First-principles data

formula & symmetry & functional & net magnetic moment [μB/atom] & expt. \\
\hline
Zr2OsTe2 & P63/mmc & r2SCAN+rVV10 & 0.0 & - \\
SrAc$_2$S$_4$ & Cc & r2SCAN meta-GGA & 0.0 & - \\
wurtzite LiBr & - & DFT (PBE) & 0.0 & - \\
CoNiSi & P-62m & DFT (PBE) & 0.2 & - \\
In2Mo3O12 & R3 & r2SCAN meta-GGA & 0.0 & - \\
MgPoF6 & R-3 & r2SCAN meta-GGA & 0.0 & - \\
ThRhH$_6$ & P-6 & r2SCAN meta-GGA & 0.0 & - \\
SrGa2 & P6/mmm & r2SCAN meta-GGA & 0.0 & - \\
rock-salt HgTe & Fm-3m & r2SCAN meta-GGA & 0.0 & - \\
Ni$_3$Fe$_3$O$_8$ & R-3m & r2SCAN meta-GGA & 0.0 & - \\
Cu$_2$O(SeO$_3$) & C2/m & r2SCAN meta-GGA & 0.0 & Cu2O(SeO3) (P213): net moment = 0.143 μB/atom (at 2 K, by SQUID magnetometry, on a single crystal) \\
BePdF6 & C2 & r2SCAN meta-GGA & 0.0 & - \\
TlHgF$_3$ & Pm-3m & DFT (PBE) & 0.0 & - \\
La$_3$Sb$_2$As & P-3m1 & r2SCAN meta-GGA & 0.0 & - \\
Ba$_3$SiO$_4$I$_2$ & C2/c & DFT (PBE) & 0.0 & - \\
LiCa2FeN2 & P42/mcm & r2SCAN meta-GGA & 0.5 & - \\
NaAl$_2$PS$_6$ & I4/mcm & r2SCAN meta-GGA & 0.0 & - \\
PbCuO$_2$ & Imma & HSE06 hybrid DFT & 0.0 & - \\
LuThTaO6 & P-6 & r2SCAN meta-GGA & 0.0 & - \\
CsAcSiS4 & P212121 & HSEsol & 0.0 & - \\
brownmillerite-type Sr$_2$MnAlO$_5$ & - & HSE06 hybrid DFT & 0.0 & - \\
BaTeO2F2 & P3121 & DFT (PBE) & 0.0 & - \\
Mg(CN)2 & P-3m1 & r2SCAN meta-GGA & 0.0 & - \\
Rb$_2$FeAuF$_6$ & I4/m & r2SCAN+U & 0.0 & - \\
BAsO3 & P21/c & DFT (PBE) & 0.0 & - \\
Cs$_3$GdI$_2$Cl$_4$ & C2/c & DFT (PBE) & 0.7 & - \\
Ag$_2$F$_9$ & P321 & DFT (PBE) & 0.1 & - \\
BiAuTe$_2$ & P3m1 & r2SCAN+rVV10 & 0.0 & - \\
CuFeO2 & Cc & r2SCANh & 0.0 & CuFeO2 (delafossite, rhombohedral, R-3m): saturation moment per atom = 1.25 μB (powder, in a saturating field, 8 K, pulsed-field magnetization) \\
Ta$_2$O$_5$ & I-4m2 & r2SCAN meta-GGA & 0.0 & - \\
Ni$_4$Zn$_3$B$_2$ & C2/m & r2SCAN meta-GGA & 0.0 & - \\
CsKPt$_2$Te$_4$ & Cm & DFT (PBE) & 0.0 & - \\